Experimentally, Nd4InSbS9 (P43212) has a = 10.072, c = 27.829 Å (293 K, diffraction). When Nd4InSbS9 (P4_32_12) is calculated with r²SCAN, the length of lattice vector a is 10.209 Å and the lattice parameter c is 28.038 Å.

In experiments on LiIO3 (P63), the electronic permittivity is 3.61 (in the basal plane, measured optical dielectric tensor). We ran r²SCAN+D3 on alpha-lithium iodate and found that its electronic part of the relative permittivity (ε_el) is 3.55.

We ran revPBE+D3 on potassium triniobate (Cmcm) (remark: the highest polar mode's) and found that its zone-centre transverse optical phonon frequency is 972 cm-1.

We ran B3LYP on Ca12Al14O33 (I-4) (remark: without LO-TO splitting) and found that its top zone-centre optical mode is 919 cm-1.

We ran BEEF-vdW on BeTe (F-43m) and found that its volume is 23 Å3/atom.

As measured, HgGa2Se4 (I-4) has a band gap of 1.95 eV. We ran G₀W₀@r²SCAN on defect chalcopyrite mercury selenogallate (at the r2SCAN+rVV10 geometry) and found that its theoretical E_g is 2.2 eV.

Experiment gives SbSI (Pnma) a = 8.533, b = 4.104, c = 10.142 Å (powder, 300 K, synchrotron XRD, on the paper's own axes). When paraelectric antimony sulphoiodide (Pnma) is calculated with SCAN, the length of lattice vector a is 8.761 Å, the cell length b is 4.099 Å and the lattice parameter c is 10.455 Å.

Experimentally, TeO2 (P41212) has a static permittivity of 23.4 (single crystal, 298 K). When paratellurite (tellurium(IV) oxide) is calculated with r²SCAN+D4, the low-frequency dielectric constant is 22.

When orthophosphoric acid (P2_1/c) is calculated with BEEF-vdW, the theoretical minimum direct band gap is 5.84 eV.

We ran RPBE on barium diazide (P2_1/m) (remark: of the electrons alone, at long wavelengths) and found that its n is 1.68 and its birefringence δ is 0.305.

In the lab, ScPd (Pm-3m) shows a formation enthalpy of -179 kJ/mol, or -0.926 eV/atom. We ran HSE on ScPd (Pm-3m) and found that its ΔE_f is -1.0 eV per atom.

We ran HSE on TaCl4 (C2/m) and found that its theoretical E_g is 2.3 eV.

We ran vdW-DF2 on zinc aluminate spinel (Fd-3m) and found that its theoretical E_g is 3.7 eV.

When EuCdGeSe4 (Ama2) is calculated with revPBE, the ΔE_f is -0.8 eV per atom.

When uranium trisilicide (Pm-3m) is calculated with HSE, the spin moment at the U site is 1.42 Bohr magnetons.

Experiment gives PrNi5 (P6/mmm) a Debye temperature of 334 K (calorimetric). When PrNi5 (P6/mmm) is calculated with rVV10, the longitudinal sound speed is 5.18 km s⁻¹, the shear wave velocity is 2.72 km s⁻¹ and the T_D is 371 K.